Computed values

crystal, symmetry, system, method, remark, result, expt.
Mo17TcS36, "Amm2, No. 38", -, r2SCAN+rVV10, -, D_calc 4.91 g/cc; energy above the lowest-energy combination of other phases 16 meV per atom; cohesion energy 5.03 eV per atom, -
Ti6PdAu, "Pm-3, No. 200", -, "PBEsol, quasi-harmonic to first order", -, orientationally averaged linear TEC α at T = 300 K (GGA-PBEsol) 9.4 10⁻⁶/K; average linear thermal expansion coefficient from 300 to 1000 K calculated with PBEsol 10.1 10⁻⁶/K; PBEsol Grüneisen parameter γ at 300 K 1.66; thermal pressure coefficient αK_T at 300 K (PBEsol) 4.19 MPa/K, -
TaNClF, "C2/m, No. 12", -, "the study of doping limits (r2SCAN+rVV10, against HSE06's band edges)", -, p-type Fermi-level pinning energy above the valence-band maximum 2.00 eV; n-type Fermi-level pinning position below the conduction band edge -0.02 eV, -
BiFeO3, "Pcca, No. 54", "(101) surface, slab: large", the study of adsorption in HSE06+D4 (starting from r2SCAN's structures), -, ΔE_ads(OH) at the HSE06-D4 level 1.33 eV, -
ErPt2Ga, P63/mmc, (11-20) surface, DFT (r2SCAN), -, work function 4.06 eV, -
Ti11Ta7Sn9C12, "P31m, No. 157", -, DFT (r2SCAN), -, bulk modulus B0 157 GPa, -
ZnBeS2, "Cm, No. 8", -, derived from a search for surface states (r2SCAN), -, fraction of the bulk semilocal band gap retained at the surface 91 %, -
BiMg4Se2I, "I-4, No. 82", (102) surface, DFT (r2SCAN), -, surface energy 0.40 J/m², -
FeCr2N3, "C2/m, No. 12", -, DFT (r2SCAN), -, magnetic moment per atom 0.00 Bohr magnetons per atom, -
Zn6GaZrTiO4N5, "Cc, No. 9", -, hybrid DFT (HSE06), -, magnetic moment per atom 0.00 Bohr magnetons per atom, -
Ba7Hf4O13(O2)2, "C2/c, No. 15", -, r2SCAN+rVV10, -, mean atomic volume 15.3 Å³/atom, -
Zr15N16, Pmma, -, DFT (r2SCAN), -, E_form -1.89 eV per atom, -
Pd2Te7, "R-3, No. 148", -, r2SCAN+rVV10, -, magnetic moment per atom 0.00 Bohr magnetons per atom, -
Sc3Hf4Ge6Te, "Pmmn, No. 59", -, r2SCAN+rVV10, -, bulk modulus B0 91 GPa, -
HoGaPO, P63/mmc, -, DFT (r2SCAN), 4f moments left out, magnetic moment per atom 0.00 Bohr magnetons per atom, -
NiHfW3O12, "R-3, No. 148", "(01-12) surface, slab: large", the study of adsorption in HSE06 (starting from r2SCAN's structures), -, E_ads of OH (HSE06) 1.55 eV, -
TaO2F, "P4/mbm, No. 127", -, DFT (r2SCAN), -, mean atomic volume 15.0 Å³/atom, -
GdCu8Cd3Ge4AsTe4Se11, Pm, -, r2SCAN+rVV10, the magnetic order is undecided, magnetic moment per atom 0.22 Bohr magnetons per atom, -
Be2W3P4N12, "Cmcm, No. 63", -, r2SCAN+rVV10, -, magnetic moment per atom 0.00 Bohr magnetons per atom, -
CaTi4Sn3O12, "Pmmn, No. 59", -, DFT (r2SCAN), -, magnetic moment per atom 0.00 Bohr magnetons per atom, -
K2SnS3, P-1, -, r2SCAN+rVV10, -, magnetic moment per atom 0.00 Bohr magnetons per atom, -
Tl2InAlP4, "I-4, No. 82", (110) surface, r2SCAN+rVV10, -, surface energy 0.80 J/m², -
SrSiO3, "P2_12_12_1, No. 19", -, r2SCAN+rVV10, -, bulk modulus B0 69 GPa, SrSiO3 (Pm-3m): bulk modulus = 211 GPa (diamond-anvil cell P-V data)
HfTa2B2C2, "P-6m2, No. 187", -, DFT (PBEsol), -, shear modulus G 231 GPa; modulus of elasticity in tension 554 GPa, -